Simulation summary

rigid-ion Morse (force field) predicts that MgO in Fm-3m, No. 225 (+1% biaxial strain in the (001) plane) has a mean atomic volume of 9.7 Å3/atom. Experimentally, unstrained MgO (Fm-3m) has a volume of 9.34 Å³/atom (diffraction).
DFT (LDA) gives Si7C9 in Pmm2, No. 25 (remark: doubtful: it includes the strain energy of another functional's geometry) a ΔEf of 0.86 eV atom⁻¹.
AM05 gives SnGeTe2 in P4/mmm, No. 123 (+3% biaxial strain in the (001) plane) a mean atomic volume of 30.4 Å3/atom.
DFT-PBE predicts that AlYLa2O6 in P4/mmm, No. 123 has a crystal density of 5.950 g/cm³, a mean nearest-neighbour distance of 2.126 Å, a lattice parameter a of 4.145 Å, a unit cell dimension c of 7.957 Å and an avg. NN distance at the Y site (6 neighbors) of 2.114 Å.
PET-OMAD-S (machine-learned potential) gives MgS in R3m an E − E(P63mc) of -1.11 meV per atom.
DFT-PBE predicts that Hf2InSc2N5 in R-3m, No. 166 (-1% uniaxial strain along [11-20]) has a computed band gap of 0.42 eV.
DFT-PBEsol predicts that TiVC2 in P-6m2, No. 187 has a mean atomic volume of 9.3 Å3/atom.
MACE-MPA-0 (machine-learned potential) predicts that 2H-AlP (at 0.5 GPa) has a mean atomic volume of 20.7 Å3/atom.
DFT-PBE predicts that InAl2PAs2 in Imm2 (+1.2% biaxial strain in the (010) plane) has a lattice parameter a of 4.157 Å, a unit cell dimension b of 12.18 Å, a unit cell dimension c of 5.875 Å, a crystal density of 3.903 g/cm³, a mean nearest-neighbour distance of 2.454 Å and a minimum first-shell distance around P of 2.385 Å.
DFT-PBE predicts that SnGe6Pb in Pm (-1% biaxial strain in the (100) plane) (remark: doubtful: the k-mesh, or the interpolation on it, may be too coarse) has a density of states within about 0.2 eV of the Fermi energy of 0.101 states/eV per atom.
DFT (LDA) predicts that Pb4SSe3 in Pmm2 (remark: doubtful: the gap is so narrow that the bands may be inverted) has a directional harmonic mean hole mass ⟨1/mh*⟩⁻¹ of 0.104 mₑ.
PBE+U gives K2CrAuF8 in Immm a maximum site-projected spin moment of 2.990 μ_B.
DFT-PBE predicts that SnSi3O8 in C2, No. 5 (-2% biaxial strain in the (001) plane) has a lattice parameter a of 7.187 Å, a unit cell dimension b of 7.157 Å, a unit cell dimension c of 7.362 Å, a crystal density of 2.903 g/cm³, a mean nearest-neighbour distance of 1.658 Å and a minimum first-shell distance around Si of 1.623 Å.
DFT-PBEsol predicts that Ge9C in Cm has a ΔEf of 0.21 eV atom⁻¹.
RPBE predicts that ZnCdS2 in P-4m2, No. 115 (-1% biaxial strain in the (110) plane) has a mean atomic volume of 24.0 Å3/atom.
TPSS predicts that Pt2GeSi in Pmn21, No. 31 (at 20 GPa) has a computed band gap of 0.00 eV.